Computed values

GGA-PBEsol gives a neutral vacancy on the oxygen sublattice (VO) in ferroelectric lithium tantalate (40-atom simulation cell) a theoretical widest gap in the density of states around E_F of 2.989 eV and a theoretical ε(lowest unoccupied) − ε(highest occupied) of 0.491 eV. Experiment gives undoped LiTaO3 (R3c) a band gap of 4.7 eV.
LDA gives trigonal SnSSe (No. 156) a theoretical widest gap in the density of states around E_F of 0.248 eV and a theoretical ε(lowest unoccupied) − ε(highest occupied) of 0.248 eV. Measurements on SnSSe (alloy, P-3m1) find a band gap of 1.59 eV (nanostructure, diffuse reflectance).
rSCAN predicts that orthorhombic NaH₂N has a theoretical widest gap in the density of states around E_F of 2.380 eV and a theoretical ε(lowest unoccupied) − ε(highest occupied) of 2.380 eV.
r²SCAN gives a sheet of SnS2 a theoretical widest gap in the density of states around E_F of 1.941 eV and a theoretical ε(lowest unoccupied) − ε(highest occupied) of 1.941 eV.